Computed values

| Formula | Space group | Functional | Remark | V/N [Å3/atom] | lab value |
|---|---|---|---|---|---|
| TaWMo2S8 | P3m1 | GFN1-xTB (tight binding) | doubtful: it relaxed to a cell whose proportions differ from the given one's by over 8% | 17.3 | - |
| Li3As | Fm-3m | LDA | - | 13.6 | Li3As (P63/mmc): volume = 16.27 Å³/atom (diffraction) |